Computed values

1. I6LaNaTl2 (space group No. 146), indium substituting for thallium (site 1 of 2), 12.5% In substitution: hybrid DFT (HSE06) calculated widest gap near the Fermi level 3.698 eV, calculated gap between filled and empty levels 3.698 eV
2. tantalum disulphide (space group No. 12): HSE06+D3(BJ) volume 18.2 Å³/atom; vs measured: TaS2 (Fmm2): volume 35.06 Å³/atom (diffraction)
3. Cu3Mg4Rh (space group No. 123): r2SCAN+rVV10 density of states within about 0.4 eV of the Fermi level 0.378 states/eV per atom
4. Zr3TiS4Se4, sheet: DFT (PBEsol) calculated band gap 0.15 eV
5. C3CrNTi3 (space group No. 8), neutral missing nitrogen atom, 32-atom supercell, referenced to the pure elements: MACE-MPA-0 (machine-learned potential) (remark: doubtful) defect formation energy 1.35 eV
6. tellurium(IV) oxide (space group No. 26): MACE-MPA-0+D3(BJ) (machine-learned potential) (remark: doubtful: it relaxed to a cell whose proportions differ from the given one's by over 8%) energy of formation -1.21 eV/atom; vs measured: TeO2 (P41212): formation enthalpy -77.3 kcal/mol (298 K)
7. CaCuO2 (space group No. 123), zirconium substituting for calcium, 1 out of 8: PET-OMAD-S (machine-learned potential) substitution energy -2.05 eV
8. In3Ga2As3Sb2 (space group Imm2), (100) surface, 4.3 Å film: HISS calculated smallest direct gap 1.474 eV
9. AgGa4Y2Zn3 (space group No. 115): DFT (PBEsol) density of states within about 0.4 eV of the Fermi level 0.345 states/eV per atom
10. lanthanum orthovanadate (space group No. 14), titanium substituting for lanthanum, 1 out of 4: hybrid DFT (HSE06) (remark: doubtful) calculated widest gap near the Fermi level 2.364 eV; vs measured: LaVO4 (P21/c): optical gap 3.4 eV (roughly, from a Tauc plot that assumes an indirect gap, at room temperature, by diffuse reflectance, on a polycrystal)
11. MoN3Y (001) surface (space group No. 15), thickness t = 11.5 Å: hybrid DFT (HSE06) ionization energy 6.31 eV
12. C2OSc8 (space group No. 12), neutral interstitial carbon, supercell size: 33 atoms: DFT (PBEsol) density of states within about 0.4 eV of the Fermi level 0.921 states/eV per atom
13. Al6As5Sb (space group No. 25), neutral arsenic antisite on the antimony site, supercell size: 48 atoms: DFT (r2SCAN) mean outward shift of the defect site's first shell of neighbours -0.144 Å, largest shift of a host atom 0.148 Å
14. BaMg2AgGa (space group I4mm), neutral Ba vacancy, 25-atom cell, from the pure elements: WC (remark: doubtful: it includes the strain energy of another functional's geometry) defect formation energy 3.32 eV
15. ZrNiCuZn (space group F-43m), Pt substituting for Ni, 1 in 8: TM density of states within about 0.4 eV of the Fermi level 0.679 states/eV per atom
16. Al5Co6Ti (space group No. 65): EAM (force field) (remark: without LO-TO splitting) top optical phonon 328 cm-1
17. ordered Ba0.5Sr0.5TaIr (space group No. 99): DFT (r2SCAN) density 9.904 g/cm³, mean distance to the nearest neighbour 2.890 Å, mean distance from Sr to its 14 nearest neighbours 3.715 Å, mean distance from Ba to its 14 nearest neighbours 3.784 Å
18. Ta4W (100) surface (space group No. 87), thickness t = 3.6 Å: r2SCAN+SOC work function 4.09 eV
19. Hf2ScTiZr4 (space group No. 123): hybrid DFT (HSE06) density of states within about 0.4 eV of the Fermi level 1.080 states/eV per atom
20. AlCo2Ni (space group No. 123), neutral missing nickel atom, supercell size: 32 atoms: DFT (r2SCAN) density of states within about 0.4 eV of the Fermi level 0.698 states/eV per atom, spin polarisation near the Fermi level -55.85 %, net spin moment of the cell 25.2 μB, largest spin moment on one atom 1.708 μB
21. C3GeSi12 (space group No. 1), neutral missing silicon atom (site 4 of 12), supercell size: 32 atoms: hybrid DFT (HSE06) density of states within about 0.4 eV of the Fermi level 0.125 states/eV per atom
22. CoPt3 (space group No. 123): DFT (r2SCAN) net moment 0.80 μB/atom; vs measured: Co0.25Pt0.75 (Pm-3m): saturation moment per atom 0.61 μB
23. Al9NbTaW (space group No. 42): rev-vdW-DF2 density of states within about 0.4 eV of the Fermi level 0.321 states/eV per atom
24. ordered InSe0.75S0.25 (space group No. 164), neutral missing selenium atom (site 1 of 3), 48-atom supercell, referenced to the pure elements: optB88-vdW (remark: doubtful: it includes the strain energy of another functional's geometry) defect formation energy 1.93 eV